{"compound": "RbClF₆", "space_group": "R3̄m, #166", "method": "DFT-PBEsol", "remark": "doubtful: two programs disagree under PBEsol", "volume per atom [A^3/atom]": 16.2}
{"compound": "ZnHg₃S₂Te₂", "space_group": "R3m, #160", "method": "DFT-PBEsol", "wavenumber of the lowest-lying optical phonon at the Brillouin zone centre (negative if imaginary) [cm-1]": 19.46}
{"compound": "Sc3GaN4", "space_group": "Pmmm", "method": "PBEsol on HSE06 bands with spin–orbit coupling", "electron mobility averaged over all directions at 300 K [cm2/V·s]": 307.8, "μn (∥ strain plane, avg., 300 K) [cm2/V·s]": 420.4, "mobility of electrons along the normal to the strained plane at T = 300 K [cm2/V·s]": 82.77, "direction-averaged hole drift mobility at 300 K [cm2/V·s]": 167.4, "average hole drift mobility in the plane of strain at 300 K [cm2/V·s]": 205.4, "mobility of holes along the normal to the strained plane at T = 300 K [cm2/V·s]": 91.49}
{"compound": "LaCu4", "space_group": "I4/mmm", "method": "DFT-PBEsol", "D(E) averaged from about 0.2 eV below to about 0.2 eV above EF [states/eV per atom]": 0.425, "unscreened plasma energy averaged over polarisation directions [eV]": 4.958, "intraband plasma frequency ωp (E ∥ ab) [eV]": 5.151, "Drude plasma frequency for light polarized along c [eV]": 4.550, "orientationally averaged ρλ figure of merit [10⁻¹⁶ Ω m²]": 13.01, "ρλ figure of merit for basal-plane transport [10⁻¹⁶ Ω m²]": 12.14}
{"compound": "copper(II) metavanadate (CuV₂O₆)", "space_group": "P1̄, #2", "system": "+1% uniaxial strain along [001]", "method": "hybrid DFT (HSE06)", "maximum site-projected spin moment [Bohr magnetons]": 0.769, "energy difference ΔE with respect to the unstrained lattice [meV per atom]": 0.258, "uniaxial stress (tension positive) [GPa]": 0.670, "experiment": "unstrained CuV2O6 (triclinic, P-1): ordered moment 0.7 μB (for Cu, 0 K, powder neutron diffraction with NMR extrapolation)"}
{"compound": "Ti₄GeSi", "space_group": "I422, #97", "method": "PET-OMat-S (machine-learned potential)", "wavenumber of the lowest-lying optical phonon at the Brillouin zone centre (negative if imaginary) [cm-1]": 134.0}
{"compound": "monoclinic tungstic oxide", "space_group": "P2₁/c, #14", "system": "-1% uniaxial strain along [100]", "method": "hybrid DFT (HSE06)", "calculated smallest valence-to-conduction band gap at the same k-point [eV]": 2.790, "experiment": "unstrained WO3 (P21/c): smallest direct gap 3.5 eV (direct optical gap, photoelectrochemical)"}
{"compound": "rubidium lanthanum bromide Rb₃LaBr₆", "space_group": "R3̄, #148", "method": "DFT-PBEsol", "ΔEf [eV atom⁻¹]": -1.99}
{"compound": "TiTaMnPt intermetallic", "space_group": "F4̄3m, #216", "method": "TPSS", "D(E) averaged from about 0.2 eV below to about 0.2 eV above EF [states/eV per atom]": 1.165, "Fermi-surface average of vF [10⁵ m/s]": 3.089}
{"compound": "nickel palladium silicide Ni₇PdSi₄", "space_group": "I4̄2m, #121", "method": "DFT-PBEsol", "C33 [GPa]": 215.7, "C44 [GPa]": 79.94, "Poisson's ratio (Voigt–Reuss–Hill average)": 0.363, "polycrystalline longitudinal sound velocity [km s⁻¹]": 6.105, "polycrystalline shear wave velocity [km s⁻¹]": 2.834, "Debye temperature from elastic wave velocities [K]": 409.7}
{"compound": "MgCd4Se5", "space_group": "I-4", "method": "DFT (LDA)", "orientationally averaged effective hole mass (harmonic average) [m0]": 0.176}
{"compound": "barium carbodiimide (BaCN₂)", "space_group": "R3̄m, #166", "system": "+0.5% biaxial strain in the (0001) plane", "method": "GW (G0W0@r2SCAN)", "calculated smallest valence-to-conduction band gap at the same k-point [eV]": 5.741}
{"compound": "Mn₂Sn intermetallic", "space_group": "I4/mmm, #139", "method": "HISS", "D(E) averaged from about 0.2 eV below to about 0.2 eV above EF [states/eV per atom]": 0.515, "spin polarisation of the electronic states near the Fermi level [%]": -52.85, "maximum site-projected spin moment [Bohr magnetons]": 4.263}
{"compound": "CaBi₂SO₃", "space_group": "Cm, #8", "method": "DFT (r2SCAN)", "calculated electronic band gap [eV]": 2.25}
{"compound": "Zn₄STe₃", "space_group": "P3m1, #156", "method": "r2SCAN+D3(BJ)", "volume per atom [A^3/atom]": 25.8}
{"compound": "Bi₂Sb₄O₈S", "space_group": "P1̄, #2", "method": "DD-r2SCANH+SOC", "calculated electronic band gap [eV]": 3.37}
{"compound": "LaCoPoO₆", "space_group": "P312, #149", "method": "DFT (r2SCAN)", "volume per atom [A^3/atom]": 13.6}
{"compound": "gallium aluminum nitride GaAl₂N₃", "space_group": "P3m1, #156", "system": "-1% biaxial strain in the (0001) plane", "method": "DFT (r2SCAN)", "calculated smallest valence-to-conduction band gap at the same k-point [eV]": 3.598, "experiment": "GaAl2N3 (alloy, P63mc): band gap 4.87 eV (film, optical transmittance and reflectance)"}
{"compound": "GaAl5PAs5", "space_group": "P3m1", "system": "-1.2% biaxial strain in the (0001) plane", "method": "DFT-PBEsol", "volume per atom [A^3/atom]": 22.0}
{"compound": "V₂FeW intermetallic", "space_group": "P4/mmm, #123", "method": "PET-OMat-S (machine-learned potential)", "volume per atom [A^3/atom]": 13.4}
{"compound": "ScGa₂ intermetallic", "space_group": "P6/mmm, #191", "method": "DFT-PBEsol", "ρλ figure of merit for basal-plane transport [10⁻¹⁶ Ω m²]": 16.80, "ρλ along the c-axis [10⁻¹⁶ Ω m²]": 10.81}
{"compound": "barium silicofluoride (BaSiF₆)", "space_group": "Fm3̄m, #225", "system": "+3% biaxial strain in the (001) plane", "method": "DFT (r2SCAN)", "volume per atom [A^3/atom]": 20.7, "experiment": "unstrained BaSiF6 (R-3m): volume 13.08 Å³/atom (diffraction)"}
{"compound": "Zr3NiO", "space_group": "Cmcm", "system": "+2% biaxial strain in the (001) plane, other dimensions held", "method": "MACE-MPA-0 (machine-learned potential)", "wavenumber of the lowest-lying optical phonon at the Brillouin zone centre (negative if imaginary) [cm-1]": 50.90}
{"compound": "lithium mercury bromide LiHgBr₃", "space_group": "C2/m, #12", "method": "DFT (LDA)", "orientationally averaged effective hole mass (harmonic average) [m0]": 0.762}